Computed values

We ran r²SCAN on monoclinic ZnInGeAs₃ (Cm, No. 8) and found that its min. In–1NN distance is 2.619 Å and its first-shell In bond distance (max.) is 2.660 Å. When orthorhombic TaNb₂MoW₁₂ (Fmmm, No. 69) (external pressure of 16 GPa) is calculated with HSE, the density of states within about 0.4 eV of the Fermi energy is 0.324 states/eV per atom. When hexagonal ZrPo (P6₃/mmc, No. 194) (+1.5% axial strain in the [11̄00] direction) is calculated with GGA-PBEsol, the volume is 25.3 Å^3/atom. As measured, unstrained ZrPo (P63/mmc) has a volume of 24.30 Å³/atom (diffraction). We ran r²SCAN on tetragonal NbPt₂Co (P4/mmm, No. 123) and found that its elastic modulus C13 is 197.3 GPa, its elastic modulus C33 is 409.6 GPa, its elastic modulus C44 is 145.5 GPa, its ν (Hill average) is 0.291, its isotropic aggregate VP is 5.325 km s⁻¹ and its speed of sound (shear waves, polycrystal) is 2.893 km s⁻¹. When trigonal MnTiSb₂ (P3̄m1, No. 164) (120° magnetic spiral) is calculated with GGA-PBEsol, the density of states within about 0.4 eV of the Fermi energy is 0.891 states/eV per atom, the maximum atom-resolved spin moment is 2.874 μ_B and the ΔE vs. the calculation with initially parallel spins is 89.75 meV per Mn atom. When tetragonal SnTe (I4/mmm, No. 139) is calculated with PBEsol+SOC (remark: doubtful: it includes the strain energy of another functional's geometry), the heat of formation is -0.20 eV per atom. Experimentally, SnTe (cubic, Fm-3m) has a formation enthalpy of -61.1 kJ/mol. We ran r²SCAN on SrGeP2O8 (C2/m) and found that its VRH shear modulus G is 61.09 GPa, its polycrystalline Young's modulus (Hill) is 148.9 GPa, its ν (Hill average) is 0.219, its isotropic aggregate VP is 6.538 km s⁻¹ and its speed of sound (shear waves, polycrystal) is 3.923 km s⁻¹. When Sr12Si3GeO4 (Pm) (+1.5% uniaxial strain along [001]) is calculated with PET-OMat-S (machine-learned potential), the volume is 26.4 Å^3/atom.